rhombohedral Y2Sc2InN5 in R3m, -0.75% uniaxial strain along [0001]
functional: RPBE
harmonic average of the effective mass of holes over crystal directions: 0.585 m0

monoclinic MgZn3O4 in Cc
functional: r²SCAN
a-axis lattice constant: 10.38 Å
b: 6.490 Å
c-axis length: 5.632 Å
density ρ: 4.981 g/cc
average nearest-neighbour interatomic distance: 1.968 Å
lattice angle β of the conventional cell: 90.01 °

Hg4S2SeTe in P3m1
functional: GGA-PBEsol
remark: doubtful
volume: 28.6 Å³ per atom

trigonal Ta3NbNi8 in P3m1
functional: PET-MAD-S 1.6 (machine-learned potential)
volume: 12.6 Å³ per atom

tetragonal SnGe in I-4m2, +1.2% uniaxial strain along [110]
functional: GGA-PBE
a-axis lattice constant: 5.561 Å
c-axis length: 3.092 Å
density ρ: 6.647 g/cc
average nearest-neighbour interatomic distance: 2.886 Å
smallest first-neighbour distance of tin: 2.886 Å
maximum first-shell Sn–neighbour separation r_max: 3.092 Å

hexagonal HfZrNi6 in P-6m2, -0.5% biaxial strain in the (10-10) plane
functional: GGA-PBEsol
c-axis length: 4.220 Å
density ρ: 10.39 g/cc
average nearest-neighbour interatomic distance: 2.483 Å
smallest first-neighbour distance of zirconium: 2.597 Å
maximum first-shell Zr–neighbour separation r_max: 2.652 Å
strain along the (10-10) plane normal: 0.426 %

trigonal Mo4Se3Te5 in P3m1, +2.25% shear strain between [1-100] and [0001]
functional: rev-vdW-DF2
E(ε) − E(0): 0.683 meV/atom
stress in shear: 0.336 GPa

monoclinic RuCoPd2Si8 in P2/m
functional: GGA-PBE
mean distance between the palladium site and the 8 closest atoms: 2.505 Å

θ-aluminium oxide, -1.6% uniaxial strain along [010]
functional: PET-OMat-S (machine-learned potential)
E(ε) − E(0): 2.802 meV/atom
longitudinal stress in uniaxial tension (+) or compression (−): -5.792 GPa

rhombohedral Al2TeSe in R3m
functional: revPBE+D3(BJ)
volume: 26.7 Å³ per atom

tetragonal ScYN2 in P4/mmm
functional: MACE-MPA-0 (machine-learned potential)
lowest zone-centre optic mode frequency (negative when imaginary): -81.61 cm⁻¹

hexagonal AlBN2 in P-6m2
functional: r2SCAN+D3(BJ)
theoretical band gap E_g: 3.57 eV

ZnGaAlO4 in Imma, +4.5% biaxial strain in the (100) plane
functional: PET-OMat-S+D3(BJ) (machine-learned potential)
E(ε) − E(0): 45.23 meV/atom
mean biaxial stress (tension positive): 15.00 GPa

tetragonal Cu2ZnSnS4 (copper zinc tin sulphide) in I-4, -2.25% uniaxial strain along [001]
functional: GGA-PBE
theoretical direct gap E_g,dir: 0.152 eV

W2Mo2Se3Te5 in P3m1, +3.38% shear strain between [1-100] and [0001]
functional: rev-vdW-DF2
harmonic average of the effective mass of holes over crystal directions: 1.806 m0
E(ε) − E(0): 1.607 meV/atom
stress in shear: 0.634 GPa

orthorhombic CoFeF4 in Cmmm
functional: SevenNet-0 (machine-learned potential)
lowest zone-centre optic mode frequency (negative when imaginary): 60.86 cm⁻¹

CsGeI3 in P21/m
functional: HSE06@PBE
theoretical band gap E_g: 3.14 eV
experiment: CsGeI3 (perovskite): band gap 1.63 eV

rhombohedral Y2CdP2Br2 in R3m, +0.75% biaxial strain in the (0001) plane
functional: PET-MAD-S 1.6 (machine-learned potential)
E(ε) − E(0): 0.951 meV/atom
mean biaxial stress (tension positive): 0.686 GPa

InScS3, atomically thin sheet
functional: PBE+D3(BJ)
theoretical band gap E_g: 0.74 eV

TiSSe, atomically thin sheet, +2.4% uniaxial strain in its plane, at right angles to a shortest lattice vector
functional: revPBE
vacuum work function: 5.37 eV

C15 TaV2 in Fd-3m
functional: r²SCAN
remark: doubtful: the average over energy may be far from the value at the Fermi level itself, and can even change the other way
DOS within ~0.2 eV of E_F: 1.322 states/eV per atom

orthorhombic MnGe3S2Se2 in Imm2
functional: rVV10
magnetic moment: 0.62 μ_B/atom

CsYCdSe3 in Cmcm, +2% biaxial strain in the (010) plane
functional: AM05
E(ε) − E(0): 5.332 meV/atom
mean biaxial stress (tension positive): 1.341 GPa

Ti3SnS8, atomically thin sheet, on the lattice of Zr3SnS8
functional: r²SCAN
E_vac − E_CBM: 6.71 eV

Cr3Si-type Mo3Pt, +1% biaxial strain in the (111) plane
functional: GGA-PBE
a-axis lattice constant: 5.020 Å
density ρ: 12.69 g/cc
average nearest-neighbour interatomic distance: 2.583 Å
smallest first-neighbour distance of platinum: 2.802 Å
maximum first-shell Pt–neighbour separation r_max: 2.811 Å
strain along the (111) plane normal: -1.394 %
experiment: unstrained Mo3Pt (A15, Pm-3n): a = 4.989 Å

rhombohedral In2Al3As5 in R3m, +3% biaxial strain in the (0001) plane
functional: HSEsol
theoretical band gap E_g: 1.34 eV

orthorhombic Li4CaB2O6 in Pnnm, +3% biaxial strain in the (100) plane
functional: PBEsol+D3(BJ)
remark: doubtful
harmonic average of the effective mass of holes over crystal directions: 3.760 m0

antifluorite dilithium oxide, +3.6% biaxial strain in the (110) plane, other dimensions held
functional: PBE+D3
E(ε) − E(0): 12.58 meV/atom
mean biaxial stress (tension positive): 6.252 GPa

hexagonal Zr3Ag4Ge2 in P-62m, -3% biaxial strain in the (0001) plane
functional: r²SCAN
DOS within ~0.2 eV of E_F: 0.362 states/eV per atom

tetragonal Pb2TeS in P4/mmm
functional: rev-vdW-DF2
volume: 32.2 Å³ per atom

α-cristobalite silicon(IV) oxide
functional: MACE-MPA-0 (machine-learned potential)
compression modulus: 17 GPa
experiment: bulk modulus 16.4 GPa (Hill average of Brillouin-scattering elastic constants)

Hf2CN in C2, +0.75% biaxial strain in the (001) plane
functional: GGA-PBE
volume: 12.3 Å³ per atom